formula, symmetry, system, theory, remark, result, measured
In₂Te, "P3̄m1, No. 164", -, Boltzmann equation in r2SCAN+rVV10, -, mean relative spectral width of the phonon modes at room temperature from Boltzmann transport theory at the r²SCAN level 6.55 %, -
TiSBr, "Pmmn, No. 59", -, r2SCAN+D4, -, bulk modulus B 26 GPa, -
ScAsO₃, "Pnma, No. 62", -, "r2SCAN, of the electrons alone, at long wavelengths", -, birefringence 0.093; refractive index 2.215, -
ScTc, Pmma, -, DFT (r2SCAN), -, formation energy 0.0 eV atom⁻¹, -
BaZrN₂, "P4/nmm, No. 129", -, hybrid DFT (HSE06), -, calculated energy band gap 2.1 eV, "band gap 1.97 eV (polycrystal, optical absorption edge)"
Ga3O3(AsO4), R3m, (11-23) surface, DFT (r2SCAN), may be polar, surface energy σ 1.4 J m-2, -
Al5Si, P4/mmm, spin-orbit: if heavy, anisotropic Eliashberg theory in r2SCAN, -, "anisotropic Eliashberg Tc with the r2SCAN functional (incl. SOC correction, if any) 9.8 K", -
TlBi2O6, P42/mnm, (101) surface, DFT (r2SCAN), -, surface energy σ 0.7 J m-2, -
(100)-oriented sulvanite-type Cu₃TaSe₄ surface, -, -, r2SCAN+rVV10, may be polar, surface energy σ 0.8 J m-2, -
BiTeO₄, "Cc, No. 9", -, DFT (r2SCAN), -, ion-clamped dielectric constant 5.34, -
BiIn₂Te₃, "Immm, No. 71", -, "r2SCAN+rVV10, from the Fermi surface", -, average plasma frequency ωp 4.22 eV, -
Tl4As2S5, Cm, -, r2SCAN+rVV10, -, mass density 6.32 g/cm3; E_hull (compound itself excluded from the hull) 38 meV/atom; energy of cohesion 3.14 eV atom⁻¹, -
FeTiO₃, "Cc, No. 9", -, r2SCAN+U, -, largest atom-resolved magnetic moment 3.40 Bohr magnetons; spontaneous magnetization 0.00 T; energy advantage of parallel spin alignment over the best alternative arrangement -22 meV per magnetic atom, "FeTiO3 (ilmenite, R-3): ordered moment 4 μB (for Fe)"
Ti₃Ru, "Immm, No. 71", -, r2SCAN with the coupling to phonons, -, "linear specific heat coefficient γel (r2SCAN, incl. any SOC correction) 16.31 mJ/(mol K²)", -
CuGa₂AsSe₂, "I4̄m2, No. 119", -, DFT (r2SCAN), -, mass density 5.45 g/cm3; E_hull (compound itself excluded from the hull) 12 meV/atom; energy of cohesion 3.44 eV atom⁻¹, -
Sn2Nb2O7, C2/m, -, DFT (r2SCAN), -, mass density 5.66 g/cm3; E_hull (compound itself excluded from the hull) 100 meV/atom; energy of cohesion 5.84 eV atom⁻¹, -